Computed values

Task: estimate the rVV10 result for Ni1 P1 Se3 [C2/m, #12] ((001) biaxial strain, ε = +1.2%) (remark: not the ground state; without LO-TO splitting).
Answer: top zone-centre optical mode 434 cm⁻¹

Q: What does r2SCAN+rVV10 give for C1 Hg1 N2 [P21/c, #14] ((010) biaxial strain, ε = -1.5%)?
A: The cell volume per atom is 14.7 Å³ per atom.
Measurements on unstrained C1 Hg1 N2 (P21/c) find a volume of 15.25 Å³/atom (diffraction).

Q: What does GGA-PBEsol give for Ge1 H3 Rb1 [R3m, #160] (in the CsGeH3 lattice) (remark: without LO-TO splitting)?
A: The top zone-centre optical mode is 1615 cm⁻¹.

Q: What does HSE give for Ag1 Cu5 [P4/mmm, #123]?
A: The density of states N(E) averaged over approximately E_F ± 0.2 eV is 0.235 states/eV per atom.

Q: What does MACE-MPA-0 (machine-learned potential) give for C5 Ge1 Si6 [P31m, #157] (shear strain of +1.5% between the [1-100] and [0001] directions)?
A: The wavenumber of the lowest-lying optical phonon at the Brillouin zone centre (negative if imaginary) is 163.0 cm⁻¹.

Task: estimate the GGA-PBEsol result for Zn4RhCu [I4/mmm].
Answer: wavenumber of the lowest-lying optical phonon at the Brillouin zone centre (negative if imaginary) 49.91 cm⁻¹

Task: estimate the HISS+SOC result for Cd4 S3 Te2 Zn1 [R3m, #160].
Answer: computed direct band gap 0.640 eV and hole effective mass (harmonic mean over directions) 0.260 m₀

Task: estimate the r²SCAN result for Be1 Na2 S4 Sn1 [I-4, #82].
Answer: mass per unit volume 2.788 g/cm3, mean nearest-neighbour (NN) spacing 2.323 Å, unit-cell parameter a 6.304 Å, c 9.051 Å and mean Na-site bond distance (CN = 4) 2.783 Å

Task: estimate the HSE result for CuAu-type InMg (remark: without LO-TO splitting).
Answer: top zone-centre optical mode 197 cm⁻¹

Q: What does PET-MAD-S 1.6 (machine-learned potential) give for As1 B6 P2 Sb3 [P3m1, #156] ((10-10) biaxial strain, ε = -1.6%)?
A: The energy relative to the unstrained structure is 7.967 meV atom⁻¹ and the direction-averaged in-plane stress σ_ip (positive for tension) is -5.483 GPa.

Task: estimate the r²SCAN result for Al3 Ni2 Ti1 [P4/mmm, #123].
Answer: E_form -0.62 eV per atom

Task: estimate the AM05 result for Mg2 Pd2 Y1 [I4/mmm, #139] (in the Mg2YNi2 lattice).
Answer: density of states N(E) averaged over approximately E_F ± 0.2 eV 0.477 states/eV per atom